Computed values

According to DFT-r2SCAN, W2MoSi in Ama2, #40 has a resistivity at 300 K of 14.0 μΩ cm. At the DFT-PBEsol level, Na3AgI3Br in Pm-3m (remark: without LO-TO splitting) shows a top optical phonon of 166 cm⁻¹. According to DFT-PBEsol, BaPt4Cd in F-43m has a lowest optical phonon at the zone centre (negative if imaginary) of 62.55 cm⁻¹. At the DFT-r2SCAN level, AgTlI2 in I4/mcm (remark: without LO-TO splitting) shows a top optical phonon of 127 cm⁻¹. At the DFT (LDA) level, Mg3BN3 in P4/mmm, #123 ((001) biaxial strain, ε = -1%) shows an energy relative to the unstrained cell of 2.072 meV/atom and a mean in-plane stress, positive in tension of -3.205 GPa. According to PET-MAD-S 1.6 (machine-learned potential), Mg2GeSe4 in Fd-3m, #227 (under an applied pressure of 3 GPa) has a volume of 22.0 Å³ per atom. According to DFT-r2SCAN, Na2CdThTe4 in P2/m has a static permittivity of 22.4. According to Stillinger-Weber (force field), Zn3Hg3Se2S4 in Cm, #8 has a lowest optical phonon at the zone centre (negative if imaginary) of 57.51 cm⁻¹. At the r2SCAN+SOC level, Pb2SnS2Te in P3m1 (remark: doubtful: the gap is so narrow that the bands may be crossed or inverted) shows a theoretical smallest direct gap of 0.125 eV. At the WC level, Nb2N in P42/mnm shows a density of states within about 0.2 eV of the Fermi level of 0.685 states/eV per atom. At the PET-OMat-S (machine-learned potential) level, Rb2TlI3 in Immm, #71 ((001) biaxial strain, ε = -0.75%) (remark: without LO-TO splitting) shows a top optical phonon of 81 cm⁻¹. At the DFT-r2SCAN level, AgIn2BiS2 in I-4m2, #119 shows an energy of formation of -0.31 eV per atom. According to DFT-HSE06, Sr4Ag2N in I4/mmm (remark: doubtful: it includes the strain energy of another functional's geometry) has an energy of formation of -0.30 eV per atom. According to MACE-MPA-0 (machine-learned potential), Ge4Sn in R3m has a volume of 25.6 Å³ per atom. At the DFT-PBEsol level, Y2Ir2Cd in Immm, #71 shows a resistivity at 300 K of 63.6 μΩ cm. According to MACE-MPA-0 (machine-learned potential), Ta2Fe3Mn in R-3m, #166 has a volume of 13.0 Å³ per atom. According to DFT (LDA), BaZnSi3 in I-4m2 has a volume of 19.6 Å³ per atom. According to TASK, MgHgZn2Te4 in P3m1 has a mean electron mass of 0.14 electron masses. At the HISS level, Nb4MoAl in P4/mmm, #123 shows a volume of 16.9 Å³ per atom. According to DFT-r2SCAN, VFe2 in Immm, #71 (remark: doubtful) has a volume of 12.3 Å³ per atom. At the DFT-PBEsol level, NbZrTa2N4 in Pmm2, #25 shows a theoretical band gap of 0.00 eV. According to AM05, fcc Cu (+1% axial strain in the [001] direction) has a density of states within about 0.2 eV of the Fermi level of 0.295 states/eV per atom, a mean Fermi velocity of 10.99 10⁵ m/s, a Drude plasma energy (mean over directions) of 9.124 eV, a Drude plasma energy (in the basal plane) of 9.125 eV, a Drude plasma energy (along c) of 9.123 eV and a resistivity times mean free path, ρλ (mean over directions) of 6.531 10⁻¹⁶ Ω m². Experiment gives unstrained Cu (Fm-3m) a plasma energy of 9.3 eV (bulk, Drude parameter), a plasma energy of 8.88 eV (Drude fit to measured dielectric function) and a plasma energy of 9 eV (approximate, Drude plasma energy). According to DFT (LDA), PbSnSTe in C2/m, #12 (remark: doubtful: the gap is so narrow that the bands may be crossed or inverted) has a theoretical band gap of 0.02 eV. According to CHGNet 0.3.0 (machine-learned potential), Fe5NiGa2 in I4/mmm (-3% biaxial strain in the (100) plane, other dimensions held) has a lowest optical phonon at the zone centre (negative if imaginary) of -29.26 cm⁻¹. According to DFT-PBEsol, Mg5S4Se in I4/mmm, #139 (remark: without LO-TO splitting) has a top optical phonon of 348 cm⁻¹. According to DFT-r2SCAN, ScIn2AlN4 in C2/m, #12 has a hole mass (harmonic mean over directions) of 0.506 m_e. At the PBEsol+D3 level, wurtzite BP shows a volume of 11.5 Å³ per atom. As measured, BP (F-43m) has a volume of 11.77 Å³/atom (diffraction). At the LDA (VWN) level, alpha-PbO2-type SnO2 in Pbcn, #60 ((001) biaxial strain, ε = +2.4%) shows a theoretical smallest direct gap of 0.985 eV. Measurements on SnO2 (Pbcn) find a band gap of 3.74 eV (film, optical transmission). According to optB86b-vdW, V2WSi2 in P4/mbm, #127 (remark: doubtful: the average over energy may be far from the value at the Fermi level itself, and can even change the other way) has a density of states within about 0.2 eV of the Fermi level of 0.825 states/eV per atom. At the HISS level, Mg2In3GaO8 in R-3m shows a theoretical smallest direct gap of 4.620 eV. According to DFT-PBEsol, Ga2AlP2As in Cm, #8 (+0.8% axial strain in the [100] direction) (remark: doubtful) has a mean electronic relative permittivity of 10.57 and a long-wavelength refractive index (mean over directions) of 3.251. According to DFT-PBEsol, YAl3O6 in R3, #146 (+1.5% axial strain in the [0001] direction) (remark: without LO-TO splitting) has a top optical phonon of 734 cm⁻¹.